rutile F2Mn (#136) | r2SCAN | B0 101 GPa; vs experimental value: bulk modulus = 88.3 GPa (single crystal, Voigt-Reuss-Hill average of measured single-crystal constants)
YAlN2 (P4/mmm) | PBEsol | B0 186 GPa